First-principles data

| crystal | space group | system | functional | result | expt. |
|---|---|---|---|---|---|
| bismuth(III) oxide | No. 164 | - | DFT-r2SCAN | modulus of rigidity (G) 29 GPa; tensile modulus 82 GPa | Bi2O3 (β (tetragonal)): Young's modulus = 90 GPa (490 nm film on fused quartz, (021) oriented, nanoindentation) |
| V3Ru4Si | P4/mmm | (100) surface | DFT-r2SCAN | surface formation energy 2.54 J/m^2 | - |
| Al1 Y1 Zn1 | No. 194 | - | the RPA on formation and cohesion (on r2SCAN's orbitals) | E_coh (RPA) 3.39 eV per atom; ΔEf^RPA -0.526 eV per atom | - |
| NbV3O8 | Cm | - | DFT-HSE06 | atomic volume 12.1 Å³/atom | - |
| A-site-ordered perovskite YCu3Cr4O12 | - | - | r2SCAN+U | magnetic moment 0.30 Bohr magnetons per atom | - |
| manganese gallium selenide | No. 82 | - | DFT-HSE06 | calculated energy gap 2.74 eV | band gap = 2.67 eV (defective chalcopyrite, single crystal, 0 K, temperature-dependent optical absorption) |
| Al8 Y1 Zr3 | No. 160 | - | DFT-r2SCAN | atomic volume 18.2 Å³/atom | - |
| β-boron trioxide | No. 36 | - | DFT-r2SCAN | calculated energy gap 9.36 eV | B2O3 (phase not stated): band gap = 9.0 eV |
| H6 K2 Li1 Ru1 | No. 164 | - | DFT-r2SCAN | B0 17 GPa | - |
| Ba4 C4 F2 Mg1 N8 | No. 82 | - | DFT-HSE06 | calculated energy gap 4.94 eV | - |
| Co2 Ga1 Ge1 | No. 225 | - | DFT-r2SCAN | ρ_calc 9.17 g/cc; ΔE vs. competing phases 87 meV per atom; cohesive energy (E_coh) 4.10 eV per atom; DOS(EF) 0.31 per eV per atom | - |
| Co2 Lu1 | No. 227 | - | DFT (LDA) | B0 183 GPa | - |